La12Sn5S28 (P1) / HSE / bandgap calculated with spin–orbit coupling (SOC) 2.39 eV
ZrSnO₄ (P2/c, No. 13) / HSE / calculated band gap 5.28 eV
L12 Pt₃Zn / r2SCAN with the RPA's correction / mean formation energy of a set of vacancies (RPA-corrected) 1.59 eV
(111) CaPt₃ surface (Pm3̄m, No. 221) / r²SCAN / work function φ 3.80 eV
IrZn3 (Pm-3m), neutral Ir vacancy, Ir-rich / r²SCAN / E_form 0.49 eV
ScW₂ (Fd3̄m, No. 227) / r²SCAN / G-modulus 69 GPa / modulus of elasticity 186 GPa
Zn2Mn2Nb2O9 (P-3c1) / r²SCAN / formation energy -2.33 eV atom⁻¹
Ag₁₆OsTa₁₅O₄₈ (R3̄, No. 148) / r²SCAN / cell volume per atom 12.1 A^3/atom
Tm₂S₃ (P2₁/m, No. 11), Pb atom occupying a Tm lattice site / r2SCAN, against HSE06's band edges (remark: 4f levels left out) / acceptor level position above E_v 0.75 eV / distance of the deepest charge transition level from the closer band edge 0.75 eV
orpiment (As₂S₃) / QSGW with the vertex / QP energy gap at the vertex-corrected QSGW level 3.14 eV / lowest direct QP bandgap (QSGW incl. vertex correction) 3.35 eV; vs observed: band gap = 2.7 eV (monoclinic alpha (orpiment), optical absorption); As2S3 (phase not stated): smallest direct gap = 2.9 eV (single crystal, 10 K, strong direct-transition edge, optical absorption)
LiGd₅ (Pmma, No. 51) / r²SCAN / mean formation energy of a set of vacancies 0.95 eV
Ba₂CaPt₃O₆ (Fmmm, No. 69) / r²SCAN / formation energy -1.85 eV atom⁻¹
(110) Mg₃ZnTe₄ surface (I4̄2m, No. 121) / band alignment in G0W0 (on r2SCAN's bands) / IP (G0W0, most stable surface) 6.97 eV / E_vac − E_CBM (G_0W_0) 3.30 eV
MgV₂Ru₃ (P3̄m1, No. 164) / r²SCAN / cell volume per atom 13.6 A^3/atom
(211) NdPd₃S₄ surface (Pm3̄n, No. 223) / r²SCAN / work function φ 5.00 eV
YPdSn (Pnma), (210) surface / r²SCAN / work function φ 3.60 eV
Cu₂InAlTe₄ (I4̄, No. 82) / HSEsol / magnetic moment per atom 0.00 μB/atom
Rb₄ThO₄ (C2/m, No. 12) / r²SCAN / cell volume per atom 23.0 A^3/atom
(100) PdAsSe surface (P2₁3, No. 198), slab: large / BEEF-vdW, on RPBE's structures / ΔE_OOH* (BEEF-vdW) 3.447 eV
Be₂Si₂AsP₃ (C2, No. 5), Ga atom occupying a Si lattice site / the study of a defect (r2SCAN, against HSE06's band edges) / energy of formation of the defect with the Fermi energy at the gap centre, in the growth limit that favours it 0.43 eV / mid-gap defect formation energy minimised over sites and allowed chemical potentials 0.43 eV
scheelite-type YVO₄ (I4₁/a, No. 88) / r²SCAN / ε_∞ (r2SCAN) 4.60
Na₃Ca₂BiO₆ (Fddd, No. 70) / r²SCAN / calculated density 4.72 g/cm^3 / decomposition energy (negative if stable) -31 meV/atom / cohesive energy 4.34 eV atom⁻¹
C49 HfSi₂, no spin / r²SCAN / calculated density 8.02 g/cm^3 / cohesive energy 5.82 eV atom⁻¹ / DOS at E_F 0.212 per eV per atom; vs observed: HfSi2 (Cmcm): density = 7.98 g/cm³ (theoretical (fully dense))
Cu5Ge2S7 (C2) / HSE / formation energy -0.41 eV atom⁻¹